Computed values

[PBE] ScGeSbTe4, atomically thin sheet: calculated energy gap = 0.36 eV
[HSE06@PBE] rock-salt SrS, at 4.5 gigapascals: calculated energy gap = 3.39 eV [experiment: SrS (face-centred cubic, Fm-3m) at ambient pressure: band gap 4.3 eV]
[HSE06@PBE] ordered Sn0.25Ge0.5Si0.25O2 (space group Imm2), at 8 gigapascals: calculated energy gap = 4.12 eV
[r²SCAN] ferroelectric LiNbO3 (space group R3c): calculated energy gap = 4.00 eV [experiment: optical gap 3.85 eV (optical absorption)]
[PBEsol] TiHfCN (space group R3m), at the lattice parameters of TiTaCN: calculated energy gap = 0.00 eV
[revPBE] In2NAs (space group P3m1), at the lattice parameters of In2NP: calculated energy gap = 0.00 eV
[r²SCAN] ordered Si0.5Ge0.5 (space group Pm), ε_biax = +2% in the (001) plane, all other strains zero: calculated energy gap = 0.42 eV [experiment: Si0.5Ge0.5 (alloy, amorphous): optical gap 1.45 eV (film, hydrogenated a-Si,Ge:H, about 50 at.% Ge, glow discharge, Tauc plot)]
[PBEsol] cubic Cs2ZrI6: calculated energy gap = 1.66 eV